Calculated properties

When N$_{2}$WZr (space group P-3m1) is calculated with DFT-PBEsol, the ρ$_{calc}$ is 11.59 g cm⁻³, the nearest-neighbor distance averaged over all atoms is 2.206 Å, the lattice parameter along the a axis is 2.918 Å, the lattice parameter c is 5.886 Å and the avg. NN distance at the W site (6 neighbors) is 2.173 Å.
When rutile-type O$_{2}$Ta is calculated with DFT-PBEsol, the ρ$_{calc}$ is 10.09 g cm⁻³, the nearest-neighbor distance averaged over all atoms is 2.008 Å, the lattice parameter along the a axis is 4.955 Å, the lattice parameter c is 2.854 Å and the avg. NN distance at the Ta site (6 neighbors) is 2.047 Å. In the lab, it shows a density of 9950 kg/m³ and a = 4.709, c = 3.065 Å (tetragonal).
We ran DFT-PBE on B-O$_{5}$Ta$_{2}$ (space group C2/c) and found that its ρ$_{calc}$ is 8.449 g cm⁻³, its b-axis lattice constant is 4.929 Å, its lattice parameter c is 5.593 Å, its conventional-cell β is 103.2 ° and its avg. NN distance at the Ta site (6 neighbors) is 2.018 Å. When O5Ta2 (C2/c) is measured, a = 12.785, b = 4.854, c = 5.528 Å (X-ray powder diffraction, on the paper's own axes). When O5Ta2 (phase not stated) is measured, the density is 8.2 g/cm³ (printed as specific gravity).
We ran DFT-PBEsol on In3AlP3Sb (space group Pmm2) and found that its ρ$_{calc}$ is 4.651 g cm⁻³, its nearest-neighbor distance averaged over all atoms is 2.492 Å, its lattice parameter along the a axis is 4.215 Å, its b-axis lattice constant is 8.358 Å, its lattice parameter c is 5.940 Å and its avg. NN distance at the P site (4 neighbors) is 2.532 Å.
When AlCPW (space group P3m1) is calculated with DFT-PBEsol, the ρ$_{calc}$ is 7.027 g cm⁻³, the nearest-neighbor distance averaged over all atoms is 2.103 Å, the lattice parameter along the a axis is 3.584 Å, the lattice parameter c is 5.393 Å and the avg. NN distance at the P site (4 neighbors) is 2.334 Å.
We ran DFT-PBEsol on Mg3CdO4 (space group Pm-3m) (+2% biaxial strain in the (110) plane) and found that its ρ$_{calc}$ is 4.744 g cm⁻³, its nearest-neighbor distance averaged over all atoms is 2.207 Å, its shortest O–neighbor distance in the first coordination shell is 2.207 Å, its longest O bond length in the first coordination shell is 2.242 Å and its (110) out-of-plane strain is -1.220 %.
When Al$_{4}$AsIn$_{2}$PSb$_{4}$ (space group P3m1) is calculated with DFT-PBE, the ρ$_{calc}$ is 4.389 g cm⁻³, the nearest-neighbor distance averaged over all atoms is 2.618 Å, the lattice parameter along the a axis is 4.351 Å, the lattice parameter c is 21.47 Å and the avg. NN distance at the In site (4 neighbors) is 2.767 Å.
When AlInO$_{3}$ (space group R3c) is calculated with DFT-PBEsol, the ρ$_{calc}$ is 6.171 g cm⁻³, the nearest-neighbor distance averaged over all atoms is 1.935 Å, the lattice parameter along the a axis is 5.151 Å, the lattice parameter c is 13.34 Å and the avg. NN distance at the In site (6 neighbors) is 2.195 Å.
We ran DFT-r2SCAN on MgSc2O4 (space group I4/mmm) and found that its ρ$_{calc}$ is 3.919 g cm⁻³, its nearest-neighbor distance averaged over all atoms is 1.890 Å, its lattice parameter along the a axis is 3.727 Å, its lattice parameter c is 10.87 Å and its avg. NN distance at the Sc site (9 neighbors) is 2.467 Å.
When ordered Cd$_{0.5}$Mg$_{0.5}$Se (space group P-6m2) is calculated with rev-vdW-DF2, the ρ$_{calc}$ is 4.059 g cm⁻³, the nearest-neighbor distance averaged over all atoms is 2.566 Å, the lattice parameter along the a axis is 4.390 Å, the lattice parameter c is 14.45 Å and the mean first-shell distance at the Se site is 2.598 Å.
When HgLi$_{6}$O$_{4}$ (space group P4$_{2}$/nmc) is calculated with DFT-PBE, the ρ$_{calc}$ is 4.455 g cm⁻³, the nearest-neighbor distance averaged over all atoms is 1.966 Å, the lattice parameter along the a axis is 6.884 Å, the lattice parameter c is 4.818 Å and the avg. NN distance at the Hg site (4 neighbors) is 2.280 Å.
When C$_{4}$Na$_{4}$PdPt (space group P-3m1) is calculated with DFT-PBEsol, the ρ$_{calc}$ is 4.067 g cm⁻³, the nearest-neighbor distance averaged over all atoms is 1.956 Å, the lattice parameter along the a axis is 4.475 Å, the lattice parameter c is 10.39 Å and the avg. NN distance at the Na site (9 neighbors) is 2.914 Å.
We ran DFT-r2SCAN on La$_{3}$Pt$_{2}$ (space group R-3) and found that its ρ$_{calc}$ is 9.596 g cm⁻³, its nearest-neighbor distance averaged over all atoms is 3.003 Å, its lattice parameter along the a axis is 9.137 Å, its lattice parameter c is 17.38 Å and its avg. NN distance at the Pt site (9 neighbors) is 3.145 Å.
We ran rVV10 on Se$_{5}$Te$_{3}$Ti$_{3}$W (space group P3m1) and found that its ρ$_{calc}$ is 6.286 g cm⁻³, its nearest-neighbor distance averaged over all atoms is 2.667 Å, its lattice parameter along the a axis is 3.563 Å, its lattice parameter c is 26.55 Å and its avg. NN distance at the Ti site (6 neighbors) is 2.671 Å.
When MnO$_{4}$Ti (space group Cmmm) is calculated with DFT-PBE, the ρ$_{calc}$ is 4.586 g cm⁻³, the nearest-neighbor distance averaged over all atoms is 1.917 Å, the lattice parameter along the a axis is 6.394 Å, the b-axis lattice constant is 6.457 Å, the lattice parameter c is 2.926 Å and the avg. NN distance at the Ti site (6 neighbors) is 1.963 Å.
When TaSi6C7 (space group R3m) is calculated with DFT-PBEsol, the ρ$_{calc}$ is 4.728 g cm⁻³, the nearest-neighbor distance averaged over all atoms is 1.905 Å, the lattice parameter along the a axis is 3.112 Å, the lattice parameter c is 54.46 Å and the avg. NN distance at the Ta site (4 neighbors) is 2.062 Å.
When HgIMnP (space group P3m1) is calculated with DFT-PBE, the ρ$_{calc}$ is 6.446 g cm⁻³, the nearest-neighbor distance averaged over all atoms is 2.752 Å, the lattice parameter along the a axis is 3.659 Å, the lattice parameter c is 9.183 Å and the avg. NN distance at the Hg site (4 neighbors) is 3.485 Å.
We ran DFT-PBEsol on PrPtGa3 (space group I-4m2) and found that its ρ$_{calc}$ is 9.816 g cm⁻³, its nearest-neighbor distance averaged over all atoms is 2.629 Å, its lattice parameter along the a axis is 4.137 Å, its lattice parameter c is 10.78 Å and its avg. NN distance at the Pr site (16 neighbors) is 3.284 Å.
We ran DFT-PBE on GeTiO3 (space group Amm2) and found that its ρ$_{calc}$ is 4.431 g cm⁻³, its nearest-neighbor distance averaged over all atoms is 1.856 Å, its lattice parameter along the a axis is 3.767 Å, its b-axis lattice constant is 5.587 Å, its lattice parameter c is 6.001 Å and its avg. NN distance at the Ge site (5 neighbors) is 2.288 Å.
We ran PBE+D3(BJ) on VSSe (space group P-6m2) and found that its ρ$_{calc}$ is 5.066 g cm⁻³, its nearest-neighbor distance averaged over all atoms is 2.409 Å, its lattice parameter along the a axis is 3.210 Å, its lattice parameter c is 11.90 Å and its avg. NN distance at the V site (6 neighbors) is 2.409 Å.
We ran PBE+D3(BJ) on OSn (space group Cmce) (Cmc2₁ starting structure) and found that its ρ$_{calc}$ is 6.411 g cm⁻³, its nearest-neighbor distance averaged over all atoms is 2.164 Å, its lattice parameter along the a axis is 4.590 Å, its b-axis lattice constant is 5.134 Å, its lattice parameter c is 11.85 Å and its minimum nearest-neighbour distance for Sn is 2.164 Å. As measured, OSn (tetragonal, PbO (red) type, P4/nmm) has a density of 6.25 g/cm³.
When In$_{5}$N$_{6}$Sc (space group P31m) is calculated with DFT-r2SCAN, the ρ$_{calc}$ is 6.324 g cm⁻³, the nearest-neighbor distance averaged over all atoms is 2.136 Å, the lattice parameter along the a axis is 6.131 Å, the lattice parameter c is 5.671 Å and the avg. NN distance at the Sc site (4 neighbors) is 2.102 Å.
We ran DFT-PBEsol on BaO$_{3}$P (space group P2$_{1}$/c) and found that its ρ$_{calc}$ is 4.144 g cm⁻³, its nearest-neighbor distance averaged over all atoms is 1.770 Å, its lattice parameter along the a axis is 6.168 Å, its b-axis lattice constant is 6.763 Å, its lattice parameter c is 9.933 Å and its conventional-cell β is 123.2 °.
We ran DFT-PBE on Cu$_{3}$Mn$_{2}$Ni$_{3}$ (space group P-4m2) and found that its ρ$_{calc}$ is 8.281 g cm⁻³, its nearest-neighbor distance averaged over all atoms is 2.561 Å, its lattice parameter along the a axis is 3.634 Å, its lattice parameter c is 7.238 Å and its avg. NN distance at the Cu site (12 neighbors) is 2.567 Å.
When cubic spinel In$_{2}$O$_{4}$Zn is calculated with DFT-PBEsol, the ρ$_{calc}$ is 6.725 g cm⁻³, the nearest-neighbor distance averaged over all atoms is 2.065 Å, the lattice parameter along the a axis is 8.918 Å and the avg. NN distance at the O site (4 neighbors) is 2.139 Å.
When OZn (space group P6$_{3}$/mmc) is calculated with PBE+D3(BJ), the ρ$_{calc}$ is 4.747 g cm⁻³, the nearest-neighbor distance averaged over all atoms is 1.886 Å, the lattice parameter along the a axis is 3.266 Å, the lattice parameter c is 6.162 Å and the minimum nearest-neighbour distance for Zn is 1.886 Å. Experiment gives OZn (zincite, P63mc) a density of 5.68 g/cm³ (from specific gravity).
When Al$_{3}$As$_{7}$Ga$_{4}$ (space group R3m) (R3m chemical order, 43% hetero-pairs) is calculated with DFT-PBEsol, the ρ$_{calc}$ is 4.601 g cm⁻³, the nearest-neighbor distance averaged over all atoms is 2.454 Å, the lattice parameter along the a axis is 4.011 Å and the lattice parameter c is 68.72 Å.
We ran DFT-PBEsol on Pb$_{2}$Se$_{3}$Te$_{3}$Zr$_{2}$ (space group Amm2) and found that its ρ$_{calc}$ is 6.383 g cm⁻³, its nearest-neighbor distance averaged over all atoms is 2.771 Å, its lattice parameter along the a axis is 6.412 Å, its b-axis lattice constant is 7.394 Å, its lattice parameter c is 13.35 Å and its avg. NN distance at the Pb site (12 neighbors) is 3.758 Å.
We ran DFT-r2SCAN on Ag$_{2}$I$_{3}$ (space group R-3c) and found that its ρ$_{calc}$ is 6.138 g cm⁻³, its nearest-neighbor distance averaged over all atoms is 2.970 Å, its lattice parameter along the a axis is 7.406 Å, its lattice parameter c is 20.38 Å and its avg. NN distance at the I site (4 neighbors) is 2.984 Å.
When BaCaF4 (space group R-3m) is calculated with DFT-PBE, the ρ$_{calc}$ is 4.043 g cm⁻³, the nearest-neighbor distance averaged over all atoms is 2.451 Å, the lattice parameter along the a axis is 4.211 Å, the lattice parameter c is 40.67 Å and the avg. NN distance at the Ba site (8 neighbors) is 2.668 Å.
When AlCuRu (space group F-43m) is calculated with DFT-PBEsol, the ρ$_{calc}$ is 7.209 g cm⁻³, the nearest-neighbor distance averaged over all atoms is 2.429 Å, the lattice parameter along the a axis is 5.610 Å and the avg. NN distance at the Ru site (4 neighbors) is 2.429 Å.
When CdH$_{2}$O$_{4}$Ti (space group Pm) is calculated with DFT-PBEsol, the ρ$_{calc}$ is 4.976 g cm⁻³, the nearest-neighbor distance averaged over all atoms is 1.419 Å, the lattice parameter along the a axis is 4.638 Å, the b-axis lattice constant is 3.084 Å, the lattice parameter c is 5.281 Å and the conventional-cell β is 91.05 °.